DFT results

Co1 Pd1 Ru1 Si6 (Imm2) by DFT-PBEsol -> density of states N(E) averaged over approximately EF ± 0.2 eV 0.216 states/eV per atom
Cl6 Ge1 Zn1 (R-3) by DFT-PBE -> E_form -0.77 eV per atom
Co1 Cu3 Ni2 Sn2 (Pm) by MACE-MPA-0 (machine-learned potential) -> lowest zone-center optical phonon frequency (negative if imaginary) 77.07 cm-1
Al1 Ga3 Se6 (R3) by DFT (r2SCAN) (remark: doubtful: so small a gap may close between the k-points) -> computed VBM–CBM gap 0.06 eV
H1 I1 Li2 O1 (Pnma), sheared by +1.8% between the [100] and [010] axes by DFT-PBE -> mean distance to the closest neighbouring atom 1.711 Å, shortest center-to-vertex distance in the H coordination polyhedron 0.981 Å, distance from H to its farthest first-shell neighbor 0.981 Å
As1 Mg3 P1 (Cmme) by hybrid DFT (HSE06) -> computed VBM–CBM gap 1.14 eV
LiInO2 (P4/mmm) by vdW-DF2 -> density of states N(E) averaged over approximately EF ± 0.2 eV 0.197 states/eV per atom, mean Fermi velocity ⟨vF⟩ 2.140 10⁵ m/s, C11 203.2 GPa, C12 106.3 GPa, C13 6.70 GPa, C33 249.7 GPa
PbSiSb2 (R3m) by SCAN -> density of states N(E) averaged over approximately EF ± 0.2 eV 0.441 states/eV per atom, mean Fermi velocity ⟨vF⟩ 7.123 10⁵ m/s
CdZn3Te4 (Cm), -0.75% biaxial strain in the (001) plane by WC -> computed VBM–CBM gap 1.02 eV
InAl5N6 (P3m1), -1.6% biaxial strain in the (0001) plane by PET-OMAD-S (machine-learned potential) -> E_strain 7.328 meV atom⁻¹, average in-plane stress (tensile positive) -6.692 GPa
Mg2 O6 Ti1 Zr1 (R3) by SevenNet-0 (machine-learned potential) (remark: without LO-TO splitting) -> top zone-centre optical mode 661 cm-1
Au2 In1 (P6_3/mmc), P = 10 GPa by PW91 -> density of states N(E) averaged over approximately EF ± 0.2 eV 0.219 states/eV per atom
cubic CsPbBr3 by DFT-PBEsol -> orientationally averaged effective hole mass (harmonic average) 0.138 m_0; vs measured: CsPbBr3 (Pnma): hole mass = 0.24 m_e (single crystal, angle-resolved photoelectron spectroscopy)
Cu5 Ni2 (C2/m) by PET-OMat-S (machine-learned potential) -> V/N 11.4 Å³/atom
MoSSe, sheet, +2% biaxial strain in its plane by DFT-PBE (remark: without LO-TO splitting) -> top zone-centre optical mode 420 cm-1
C6 Ge1 Si7 (Imm2) by DFT-PBE -> cell parameter a 3.099 Å, cell parameter along the b axis 23.09 Å, unit cell dimension c 4.524 Å, density 3.501 g/cc, mean distance to the closest neighbouring atom 1.933 Å, shortest center-to-vertex distance in the C coordination polyhedron 1.878 Å
Co2 Cu1 Ge2 (Pmma) by DFT-PBE -> V/N 13.0 Å³/atom
KLaSn2O6 (P4/mmm), +3% uniaxial strain along [001] by DFT-PBEsol -> me* 0.20 m_0
Al5 Ga1 P6 (Cm), under biaxial strain of +1% in the (100) plane by DFT-PBEsol -> computed VBM–CBM gap 1.34 eV
WMo7N8 (P-6m2) by DFT-PBE -> cell parameter a 2.859 Å, unit cell dimension c 22.83 Å, density 9.941 g/cc, mean distance to the closest neighbouring atom 2.161 Å, shortest center-to-vertex distance in the W coordination polyhedron 2.138 Å, distance from W to its farthest first-shell neighbor 2.138 Å
As4 Cs1 Fe4 Rb1 (Cmmm), under biaxial strain of -2.4% in the (100) plane by DFT-PBEsol -> electronic DOS g(EF) 0.888 states/eV per atom, spin polarization P close to the Fermi level -68.52 %, largest atomic spin magnetic moment 0.903 μ_B
Al1 As1 O4 (I-4) by DFT (LDA) -> V/N 14.5 Å³/atom; vs measured: Al1 As1 O4 (P3121): volume = 13.66 Å³/atom (diffraction)
Se1 Te1 W1, 2D sheet by hybrid DFT (HSE06) (remark: doubtful) -> electron affinity 3.83 eV
γ-Co2SiO4, uniaxial [001] strain of -2% by DFT-PBE -> density of states N(E) averaged over approximately EF ± 0.4 eV 0.591 states/eV per atom, spin polarization P close to the Fermi level -97.44 %, largest atomic spin magnetic moment 2.591 μ_B, E_strain 2.755 meV atom⁻¹, σ (uniaxial, tension positive) -4.456 GPa; vs measured: unstrained Co2SiO4 (Pnma): ordered moment = 3.87 μB (single crystal, for Co, 2.5 K, Co1 (4a) site, neutron diffraction)
ZrO2 (P42/nmc) by r²SCAN+rVV10 -> computed VBM–CBM gap 4.57 eV; vs measured: band gap = 5.8 eV (tetragonal)
Al2 La1 O6 Y1 (R32), under biaxial strain of -2.4% in the (0001) plane by DFT-PBE -> E_strain 18.46 meV atom⁻¹, average in-plane stress (tensile positive) -11.57 GPa
Mg3 O4 Zn1 (P-6m2) by SevenNet-l3i5+D3(BJ) (machine-learned potential) -> V/N 11.2 Å³/atom
In1 Te1, 2D sheet by PBE+D4 (remark: doubtful) -> orientationally averaged effective hole mass (harmonic average) 2.494 m_0
C1 N4 Ta2 W3 (Amm2) by PET-OMat-S (machine-learned potential) -> Voigt–Reuss–Hill shear modulus 191.2 GPa, VRH Young's modulus 485.6 GPa, Poisson's ratio (Voigt–Reuss–Hill average) 0.270, longitudinal wave velocity of the polycrystalline aggregate 6.299 km s⁻¹, polycrystalline transverse sound velocity 3.535 km s⁻¹, Debye characteristic temperature from elastic data 532.2 K
Ga1 In1 N2 (P3m1), ε = +1% along [0001], all other strain components zero by DFT-PBE -> E_strain 1.111 meV atom⁻¹, σ (uniaxial, tension positive) 2.773 GPa
Ir2 Pd1 (I4/mmm), under biaxial strain of -0.8% in the (001) plane by DFT-PBEsol -> lowest zone-center optical phonon frequency (negative if imaginary) 126.8 cm-1
Ga3 V1 (Pm-3n), P = 15 GPa by rSCAN (remark: not the ground state) -> total magnetic moment per atom 0.63 Bohr magnetons per atom